[r2SCAN+rVV10] RuIr2O7 (space group P21212, No. 18): density = 9.49 g/cm³, E_compound − E_competing phases = 21 meV atom⁻¹, cohesion energy = 5.14 eV per atom, total DOS at the Fermi energy = 0.49 per eV per atom
[r2SCAN+rVV10] CuNbO3 (space group C2/m): density = 5.12 g/cm³, E_compound − E_competing phases = 54 meV atom⁻¹, cohesion energy = 6.05 eV per atom
[r2SCAN+rVV10] CrSeAt (space group Pmmn): density = 6.58 g/cm³, E_compound − E_competing phases = 15 meV atom⁻¹
[r2SCAN meta-GGA] Zn3CoTaN4 (space group P-1, No. 2): density = 7.55 g/cm³, E_compound − E_competing phases = 210 meV atom⁻¹, cohesion energy = 4.29 eV per atom
[r2SCAN+U] YMnF6 (space group C2/c): density = 4.08 g/cm³
[r2SCAN meta-GGA] Ca2CrNbN4 (space group P2/m, No. 10): density = 4.98 g/cm³, cohesion energy = 5.37 eV per atom
[r2SCAN meta-GGA] Ba2SrSc2O6 (space group I4/mmm, No. 139): density = 5.18 g/cm³, E_compound − E_competing phases = -5 meV atom⁻¹, cohesion energy = 6.18 eV per atom
[r2SCAN+U+rVV10] FeReF7 (space group P21, No. 4): density = 5.21 g/cm³, E_compound − E_competing phases = 14 meV atom⁻¹
[r2SCAN+rVV10] BiSe2 (space group P21/m, No. 11), nonmagnetic calculation: density = 7.83 g/cm³, cohesion energy = 2.90 eV per atom, total DOS at the Fermi energy = 0.16 per eV per atom
[r2SCAN meta-GGA] Zr7B3 (space group P-6m2, No. 187): density = 6.39 g/cm³, E_compound − E_competing phases = 12 meV atom⁻¹, cohesion energy = 6.31 eV per atom, total DOS at the Fermi energy = 0.48 per eV per atom
[r2SCAN meta-GGA] ZnGa2TiO6 (space group Cm), no spin: density = 5.55 g/cm³, cohesion energy = 5.25 eV per atom
[r2SCAN+rVV10] Bi2IrO7 (space group Cmmm, No. 65): density = 8.24 g/cm³, E_compound − E_competing phases = 184 meV atom⁻¹, cohesion energy = 4.10 eV per atom, total DOS at the Fermi energy = 0.25 per eV per atom
[r2SCAN meta-GGA] LiInSe2 (space group Pmc21, No. 26): density = 4.41 g/cm³, cohesion energy = 3.31 eV per atom; vs measured: LiInSe2 (orthorhombic, Pna21): density = 4.47 g/cm³
[r2SCAN+U+rVV10] Fe4Ge3F24 (space group R-3, No. 148): density = 4.03 g/cm³
[r2SCAN meta-GGA] Sr2Zn2SiN4 (space group C2/c): density = 5.13 g/cm³, E_compound − E_competing phases = 38 meV atom⁻¹, cohesion energy = 4.19 eV per atom
[r2SCAN+rVV10] LiZn2ScS4 (space group P3m1, No. 156): density = 3.46 g/cm³, E_compound − E_competing phases = 28 meV atom⁻¹, cohesion energy = 4.17 eV per atom
[r2SCAN meta-GGA] ZnWSiN4 (space group Pna21, No. 33): density = 6.12 g/cm³, E_compound − E_competing phases = 138 meV atom⁻¹, cohesion energy = 5.37 eV per atom
[r2SCAN meta-GGA] Y2O3 (space group R-3c, No. 167): density = 5.15 g/cm³, cohesion energy = 7.17 eV per atom; vs measured: Y2O3 (Ia-3): density = 5.01 g/cm³ (298 K), cohesive energy = 7.21 eV per atom (with the zero-point motion left in, extrapolated to 0 K, from enthalpies of formation and atomisation)
[r2SCAN+U] Na2CaMn3Si6O18 (space group P1, No. 1): density = 3.42 g/cm³, E_compound − E_competing phases = 48 meV atom⁻¹
[r2SCAN meta-GGA] GaMo3O6 (space group C2/m, No. 12): density = 5.41 g/cm³, E_compound − E_competing phases = 92 meV atom⁻¹, cohesion energy = 5.54 eV per atom, total DOS at the Fermi energy = 0.20 per eV per atom
[r2SCAN meta-GGA] Al4Si4C7 (space group R-3m, No. 166): density = 3.10 g/cm³, E_compound − E_competing phases = 75 meV atom⁻¹, cohesion energy = 5.94 eV per atom
[r2SCAN meta-GGA] MgSiF6 (space group P-31c, No. 163): density = 3.36 g/cm³, E_compound − E_competing phases = 22 meV atom⁻¹, cohesion energy = 5.05 eV per atom
[r2SCAN+rVV10] SbTeI (space group C2/m, No. 12): density = 5.83 g/cm³, E_compound − E_competing phases = -27 meV atom⁻¹, cohesion energy = 2.51 eV per atom; vs measured: SbTeI (Pnma): density = 5.96 g/cm³ (298 K, X-ray)
[r2SCAN meta-GGA] SrScZrN3 (space group Pmmn, No. 59): density = 5.47 g/cm³, E_compound − E_competing phases = 37 meV atom⁻¹, cohesion energy = 6.04 eV per atom